crystal & space group & case & observed & functional & remark & mean atomic volume [Å^3/atom] \\
\hline
Hf$_{2}$O$_{8}$TiZr & No. 21 & +0.5% biaxial strain in the (001) plane & - & r2SCAN & - & 13.5 \\
WMo3S6Se2 & P3m1 & - & - & GFN1-xTB (tight binding) & doubtful: it relaxed to a cell whose proportions differ from the given one's by over 8% & 18.0 \\
Cl$_{6}$Cs$_{2}$InLi & No. 123 & - & Cl6Cs2InLi (R-3m): volume = 28.02 Å³/atom (diffraction) & PBEsol & - & 28.0 \\
GeNbCSn & Pmm2 & - & - & PET-OMat-S (machine-learned potential) & doubtful: it relaxed to a cell whose proportions differ from the given one's by over 8% & 20.3 \\
ZnGeN2 & R3m & at 6 GPa & ZnGeN2 (Pna21) at ambient pressure: volume = 11.40 Å³/atom (diffraction) & PET-OMAD-S+D3(BJ) (machine-learned potential) & - & 10.9 \\
AsH$_{2}$INa$_{2}$ & No. 6 & - & - & PBE & - & 21.5 \\
AuIn$_{2}$Ni & No. 10 & - & - & PBE & - & 20.5 \\
Ge$_{15}$Si & No. 6 & - & - & GFN1-xTB (tight binding) & - & 24.2 \\